First-principles data

Task: estimate the PBE+D4 result for tetragonal NaAlTe2 in I4/mcm (uniaxial strain ε = +4.5% along [100]).
Answer: electron band mass 0.28 m₀

Q: What does LAK give for tetragonal Si2CGe in P-4m2 (uniaxial strain ε = +2% along [110])?
A: The mean atomic volume is 16 Å3/atom.

Task: estimate the PBE result for tetragonal KBa4Fe10As10 in I4/m.
Answer: maximum atom-resolved spin moment 1.610 Bohr magnetons
Experimentally, Ba0.8K0.2Fe2As2 (alloy, Fmmm) has an ordered moment of 0.652 μB (for Fe, 1.7 K, neutron powder diffraction).

Task: estimate the PBEsol result for B2 ZrRu (at p = 8 GPa).
Answer: mean atomic volume 16 Å3/atom
In the lab, ZrRu (Pm-3m) at ambient pressure shows a volume of 17.16 Å³/atom (diffraction).

Task: estimate the PBEsol result for a sheet of Ba3SO6.
Answer: electron band mass 0.63 m₀

Q: What does PBEsol give for trigonal CuInTe2 (copper indium telluride) in P3m1?
A: The mean atomic volume is 30 Å3/atom.
Experimentally, CuInTe2 (I-42d) has a volume of 29.33 Å³/atom (diffraction).

Q: What does PBEsol give for rhombohedral Fe2BiAsO6 in R3 (ε_biax = +2% in the (0001) plane)?
A: The mean atomic volume is 12 Å3/atom.

Task: estimate the PET-OMAD-S (machine-learned potential) result for a sheet of GeSe.
Answer: lowest Γ-point phonon frequency excluding acoustic modes (imaginary reported as negative) 72.81 cm⁻¹

Q: What does r²SCAN give for monoclinic PdNiGeSi in Pm ((001)-plane biaxial strain: +4.5%, cell clamped out of plane)?
A: The near-Fermi-level density of states (DOS, window half-width ≈ 0.2 eV) is 0.258 states/eV per atom.

Task: estimate the LDA result for NiAg in Cmmm.
Answer: calculated energy band gap 0.0 eV

Q: What does PBE give for monoclinic GaAlO3 in Cm?
A: The mean atomic volume is 10 Å3/atom.

Q: What does PET-MAD-S 1.6 (machine-learned potential) give for monoclinic Pb6SeTe5 in P2/m?
A: The E_f is -0.5 eV atom⁻¹.

Q: What does PBEsol give for orthorhombic HfVO4 in Cmmm (at p = 4 GPa)?
A: The maximum first-shell Hf–neighbour separation r_max is 2.066 Å and the volume change is -1.659 %.

Task: estimate the LDA result for trigonal Ga2AlPAs2 in P3m1 (ε_biax = -1.5% in the (11-20) plane).
Answer: mean atomic volume 21 Å3/atom

Q: What does PET-OMat-S+D3(BJ) (machine-learned potential) give for tetragonal GaN5O14 in I-4?
A: The mean atomic volume is 13 Å3/atom.
In experiments on GaN5O14 (C2), the volume is 12.78 Å³/atom (173 K, diffraction).

Q: What does PBEsol give for rhombohedral PbGeCSi in R3m (at p = 16 GPa)?
A: The volume change is -12.31 %.